CaIr₂B₂ in Fddd, No. 70, elements: metals by r²SCAN+rVV10 => lowest formation energy of an AB + BA antisite defect pair 3.62 eV
Ag₂Al₂TeS₃ in C2, No. 5 by HSE06 => computed Eg (direct) 2.66 eV, computed band gap with SOC 2.55 eV
GeSiH2Cl2 in Pmmn, (001) surface by r²SCAN => surface energy per unit area 0.02 J m⁻²
WBSe₂S in R3m, No. 160 by HSE06+D3 => computed Eg (direct) 2.64 eV, computed band gap with SOC 1.53 eV, calculated density 7.66 g/cm^3, energy above the lowest-energy combination of other phases 48 meV atom⁻¹
Tm₂OS₂ in P2₁/c, No. 14 by HSE06 (remark: 4f levels left out) => computed VBM–CBM gap 3.66 eV
Ca₆HfO₈ in Cmmm, No. 65 by HSE06 (on a learned potential's structures, which DFT didn't relax again where its forces were small, with any size correction from that potential's own relaxations, and in HSE06's lattice) => HSE06 migration barrier of interstitial Cu along the lowest-energy path 0.25 eV
SrBe₃O₄ in P6̄2c, No. 190 by HSE06 => minimum direct CB1–CB2 splitting near the CBM (HSE06, up to 5 eV) 0.65 eV
K2W2O7 in Cmce by r²SCAN => enthalpy of formation -2.37 eV atom⁻¹
Hg(HF)2(OH)F in P21/m by r²SCAN+rVV10 => magnetization M 0.00 μB per atom
NiPtO₂(0001) surface in R3̄m, No. 166, slab: large by r²SCAN => DFT-r2SCAN H₂O adsorption energy -0.98 eV, DFT-r2SCAN NH₃ adsorption energy -1.17 eV, E_ads(H₂O) − E_ads(NH₃) (r2SCAN) 0.19 eV
Mn7Si2B6 in I-4m2 by r²SCAN => magnetization M 0.64 μB per atom
MgScInSe4 in Imma by an optimally tuned hybrid (PBE-based, with a spin-orbit correction) => computed optimally tuned hybrid-functional separation between the lowest direct gap and the fundamental gap 0.00 eV
Si₂O₃Se in Cm, No. 8 by HSE06 => computed Eg (direct) 5.10 eV, computed band gap with SOC 5.05 eV
CrZr₃₁O₁₅N₃₃ in P1, No. 1 by Slack's formula on r²SCAN's elastic constants => κL (Slack, 300 K) 3.6 W/(m K)
AlIr₂O₆ in P4₂/mnm, No. 136 by r²SCAN => magnetization M 0.00 μB per atom
NaHf₃SnB₅ in P3̄m1, No. 164 by r²SCAN => enthalpy of formation -0.83 eV atom⁻¹
La₅RhTe₄ in C2/m, No. 12 by r²SCAN+rVV10 => magnetization M 0.00 μB per atom
Fe3Al2Si3 in P-4n2 by HSE06 => computed Eg (direct) 1.08 eV [experiment: Fe3Al2Si3 (P-1): band gap = 0.18 eV (polycrystal, Arrhenius plot of resistivity)]
Nb2AlSiAs2 in P-4m2, (001) surface, slab: large by the study of adsorption in BEEF-vdW (on RPBE's structures) => Bayesian error estimate σ for the adsorption energy of hydrogen (BEEF-vdW) 0.08 eV, standard deviation σ_BEEF of the binding energy of adsorbed OH 0.14 eV, standard deviation of E_ads(H) − E_ads(OH) over the BEEF-vdW ensemble 0.08 eV
W₂Co₃Ru₃ in P6̄m2, No. 187 by r²SCAN => calculated density 13.52 g/cm^3, energy above the lowest-energy combination of other phases 80 meV atom⁻¹, cohesion energy 6.07 eV atom⁻¹, N(EF) 0.59 per eV per atom
Mg₂TaN₃ in Fddd, No. 70 by r²SCAN => magnetization M 0.00 μB per atom
Ba12Ag6Sn in Im-3 by r²SCAN+rVV10 => cell volume per atom 40.5 Å³/atom
NiCoCrNbO6 in R-3, (0001) surface, slab: large by the study of adsorption in HSE06+D4 (starting from r²SCAN+rVV10's structures) => E_ads of CO (HSE06+D4) -0.93 eV
Ag₇AuP₈N₁₆ in P4̄, No. 81 by r²SCANh => computed VBM–CBM gap 2.60 eV